With r²SCAN, we obtain for Zn$_{3}$Be$_{2}$Se$_{4}$Te in Imm2 a mean atomic volume of 21.6 Å³ per atom.
Calculations on Al$_{2}$GaIn$_{2}$P$_{3}$Sb$_{2}$ in Cm with HSE06 yield a mean atomic volume of 25.6 Å³ per atom.
With r²SCAN, we obtain for TiCdAg$_{2}$Te$_{4}$ in I$\bar{4}$2m a mean atomic volume of 32.5 Å³ per atom.
Calculations on TaPb$_{2}$ScO$_{6}$ in Amm2 with MS1 yield a mean atomic volume of 14.1 Å³ per atom.
Calculations on AlGaCaS$_{4}$ in Cmcm with r2SCAN+rVV10 yield a mean atomic volume of 22.5 Å³ per atom.
When unstrained K (Im-3m) is measured, the volume is 72.23 Å³/atom (78 K, diffraction). Calculations on bcc K (ε$_{biax}$ = -1% in the (001) plane) with PBEsol yield a mean atomic volume of 70.5 Å³ per atom.
With r²SCAN, we obtain for ZrHfCSb in P$\bar{6}$m2 a mean atomic volume of 17.7 Å³ per atom.
Calculations on Ca2Mg2AsS2Cl in Imm2 with PET-MAD-S 1.6 (machine-learned potential) yield a mean atomic volume of 21.8 Å³ per atom.
With r2SCAN+D3(BJ), we obtain for AuNO$_{2}$F$_{6}$ in P2/m (at a pressure of 2 GPa) (remark: doubtful) a mean atomic volume of 11.9 Å³ per atom.
Calculations on Hg$_{2}$ZnAu$_{6}$Pt$_{3}$ in Cmm2 (ε$_{biax}$ = +1% in the (100) plane) with GAM yield a mean atomic volume of 18.5 Å³ per atom.
With r2SCAN+rVV10, we obtain for GeSiC$_{2}$ in R3m (at a pressure of 5 GPa) a mean atomic volume of 11.3 Å³ per atom.
With HSE06, we obtain for ScGaK$_{2}$O$_{4}$ in P2/m a mean atomic volume of 12.9 Å³ per atom.
Calculations on RhTeS$_{2}$ in C2/m (ε$_{biax}$ = +1.6% in the (001) plane) with N12 yield a mean atomic volume of 21.0 Å³ per atom.
With r2SCAN-L, we obtain for NbHfN in Cmmm a mean atomic volume of 14.5 Å³ per atom.
With PBEsol, we obtain for full-Heusler Co$_{2}$MnGe (at a pressure of 2.5 GPa) a mean atomic volume of 11.2 Å³ per atom.
With r²SCAN, we obtain for CoFeVGe in F$\bar{4}$3m a mean atomic volume of 11.8 Å³ per atom.
Calculations on LuZnPO in R-3m (-1.6% uniaxial strain along [1-100]) with MACE-MPA-0 (machine-learned potential) yield a mean atomic volume of 15.9 Å³ per atom.
Experimentally, SnCu3 (Cmcm) has a volume of 14.29 Å³/atom (293 K, diffraction). With PBEsol, we obtain for SnCu$_{3}$ in P6$_{3}$/mmc a mean atomic volume of 13.8 Å³ per atom.
When unstrained GaN (P63mc) is measured, the volume is 11.52 Å³/atom (diffraction). Calculations on GaN (-2.4% axial strain in the [1$\bar{1}$00] direction) with r²SCAN yield a mean atomic volume of 11.3 Å³ per atom.
Calculations on InAuAg$_{3}$La in R3m with HSE06 yield a mean atomic volume of 21.3 Å³ per atom.
With PET-OMat-S (machine-learned potential), we obtain for Ga$_{5}$N$_{3}$As$_{2}$ in R3m a mean atomic volume of 16.0 Å³ per atom.
Measurements on Mg3BN3 (P63/mmc) find a volume of 12.46 Å³/atom (diffraction). Calculations on Mg$_{3}$BN$_{3}$ in P4/mmm with PBEsol yield a mean atomic volume of 10.7 Å³ per atom.
Calculations on SmSb2O4Br in P4/mmm with HSE06 yield a mean atomic volume of 16.6 Å³ per atom.
With LDA, we obtain for Ta$_{3}$ZrSi$_{2}$Ge$_{2}$Te$_{4}$ in Fmm2 a mean atomic volume of 20.9 Å³ per atom.
With r2SCAN+SOC, we obtain for AlGa$_{3}$AsSb$_{2}$P in Pm a mean atomic volume of 25.0 Å³ per atom.
With r²SCAN, we obtain for Mg$_{4}$CsSb$_{3}$ in P4/mmm (at a pressure of 2 GPa) a mean atomic volume of 30.1 Å³ per atom.
Calculations on Cu$_{4}$Au in I4/m with PBEsol yield a mean atomic volume of 12.5 Å³ per atom.
With PBEsol, we obtain for Zn$_{4}$Si in I$\bar{4}$2m a mean atomic volume of 16.6 Å³ per atom.
Measurements on TiCaO3 (Pnma) find a volume of 11.18 Å³/atom (298 K, diffraction). With PET-OMAD-S (machine-learned potential), we obtain for TiCaO$_{3}$ in R$\bar{3}$ a mean atomic volume of 11.9 Å³ per atom.
With SevenNet-0 (machine-learned potential), we obtain for AuCuPd$_{2}$V$_{6}$ in Amm2 (-1% axial strain in the [001] direction) a mean atomic volume of 13.9 Å³ per atom.
Calculations on As4Te3SeCl4 in P1 with rVV10 yield a mean atomic volume of 27.4 Å³ per atom.
Calculations on BeBa$_{2}$N$_{2}$ in I4/mmm with PET-OMAD-S (machine-learned potential) yield a mean atomic volume of 20.0 Å³ per atom.